{"compound": "TaW₂MoS₈", "space_group": "P1, triclinic", "system": "neutral S vacancy (site 6 of 8), 24-atom supercell", "method": "r2SCAN+SOC", "remark": "doubtful: the average over energy may be far from the value at the Fermi level itself, and can even change the other way", "density of states within about 0.4 eV of the Fermi level [states/eV per atom]": 0.133}
{"compound": "MgCdZnSe₃", "space_group": "P6₃mc, hexagonal", "system": "neutral antisite Zn on the Cd sublattice, 36-atom supercell, referenced to the pure elements", "method": "PBEsol", "formation energy [eV]": -0.25}
{"compound": "Mg₂SiO₄ (magnesium orthosilicate)", "space_group": "P3̄m1, trigonal", "system": "substitutional Ta on the Mg site (site 1 of 2), substituted fraction x = 1/8", "method": "HSE06", "computed widest gap near the Fermi level [eV]": 4.717, "computed gap between filled and empty levels [eV]": 0.882, "net spin moment of the cell [μB]": 3, "observed": "undoped Mg2SiO4 (Pnma): optical gap = 8.4 eV (optical absorption and reflectivity)"}
{"compound": "ordered Au₂Sn₀.₅Si₀.₅Sb", "space_group": "Imma, orthorhombic", "method": "r2SCAN", "bulk modulus [GPa]": 95}
{"compound": "Li₂TaO₃", "space_group": "C2/m, monoclinic", "system": "(010)-oriented surface, 13.2 Å thick film", "method": "HSE06", "ionization energy [eV]": 4.01}
{"compound": "U₄Ir₄GaSn", "space_group": "P4/m, tetragonal", "method": "PBEsol", "net magnetic moment [μB/atom]": 0.26}
{"compound": "KClF₂", "space_group": "R3̄m, rhombohedral", "method": "SCAN+rVV10", "remark": "doubtful", "hole mass (harmonic mean over directions) [m_e]": 3.577}
{"compound": "ScCo₂ZnGe₂", "space_group": "P3̄m1, trigonal", "system": "(112̄0)-oriented surface, 5.9 Å thick film", "method": "r2SCAN", "density of states within about 0.2 eV of the Fermi level [states/eV per atom]": 0.764}
{"compound": "Fr₂AgAuCl₆", "space_group": "I4/mmm, tetragonal", "system": "(100)-oriented surface, 7.2 Å thick film", "method": "PBEsol", "electron affinity [eV]": 4.95}
{"compound": "kesterite-type CZTS", "system": "substitutional Ca on the Zn site, substituted fraction x = 1/4", "method": "SCAN+rVV10", "remark": "doubtful: it includes the strain energy of another functional's geometry", "substitution energy [eV]": -1.87}
{"compound": "Mg2Zn2SSeTe2", "space_group": "P-4", "method": "HSE06", "volume [Å³/atom]": 26.7}
{"compound": "Zr₂TaSe₅Te", "space_group": "Cm, monoclinic", "system": "2D slab, 1-layer-thick film", "method": "r2SCAN+D3(BJ)", "formation energy [eV/atom]": -1.14}
{"compound": "MgIn₂Se₄ (magnesium indium selenide)", "space_group": "P4̄2m, tetragonal", "system": "substitutional Sb on the Se site, substituted fraction x = 1/16", "method": "rev-vdW-DF2", "net spin moment of the cell [μB]": 0.997, "largest spin moment on one atom [μB]": 0.281}
{"compound": "PtPdTe₃S", "system": "substitutional Ni on the Pt site in a sheet, substituted fraction x = 1/4", "method": "r2SCAN+rVV10", "lattice constant a [Å]": 3.893, "height between the outermost atoms [Å]": 7.944, "mean distance from the doped site to its 6 nearest neighbours [Å]": 2.589, "change in area per atom [%]": -1.346}
{"compound": "ordered Mg₀.₅Cd₀.₂₅Hg₀.₂₅Se", "space_group": "Cm, monoclinic", "method": "sX-LDA", "computed band gap [eV]": 1.60}
{"compound": "ordered Hf₀.₅Ti₀.₅NiGe₂", "space_group": "P4mm, tetragonal", "system": "substitutional Ta on the Hf site, substituted fraction x = 1/4", "method": "MACE-MPA-0 (machine-learned potential)", "substitution energy [eV]": 1.03}
{"compound": "Rh₅CoAl₄", "system": "slab cut parallel to the (110) plane, film thickness ~8 Å", "method": "PBEsol", "work function [eV]": 4.85}
{"compound": "Ba4Cu3AuAs4", "space_group": "Imm2", "method": "GAM", "remark": "doubtful: it includes the strain energy of another functional's geometry", "formation energy [eV/atom]": -0.45}
{"compound": "smirnite (Bi₂TeO₅)", "system": "substitutional vanadium on the Te site, substituted fraction x = 1/4", "method": "HSE06+D3(BJ)", "computed gap between filled and empty levels [eV]": 2.465, "net spin moment of the cell [μB]": 1, "largest spin moment on one atom [μB]": 0.735}
{"compound": "niobium trisulfide-I", "space_group": "P1̄, triclinic", "system": "substitutional Zr on the Nb site (site 1 of 2), substituted fraction x = 1/8", "method": "r2SCAN+D3(BJ)+SOC", "remark": "doubtful: it includes the strain energy of another functional's geometry", "substitution energy [eV]": -1.46}
{"compound": "SrBi₂O₄", "space_group": "C2/m, monoclinic", "system": "substitutional Lu on the Bi site (site 1 of 2), substituted fraction x = 1/8", "method": "HSE06", "computed widest gap near the Fermi level [eV]": 3.484, "computed gap between filled and empty levels [eV]": 3.484}
{"compound": "ordered PtSe₁.₅Te₀.₅", "space_group": "P2/m, monoclinic", "system": "2D slab, 1-layer-thick film", "method": "HSE06", "remark": "doubtful: this k-mesh is coarse for a metal", "electron affinity [eV]": 4.64}
{"compound": "VO₂ (vanadium dioxide)", "space_group": "Cmcm, orthorhombic", "system": "(010)-oriented surface, 10.4 Å thick film", "method": "PBEsol", "surface energy [J/m2]": 2.34}
{"compound": "IrGaGe₂", "space_group": "Cmcm, orthorhombic", "system": "(001)-oriented surface, 11.7 Å thick film", "method": "r2SCAN", "density of states within about 0.2 eV of the Fermi level [states/eV per atom]": 0.312}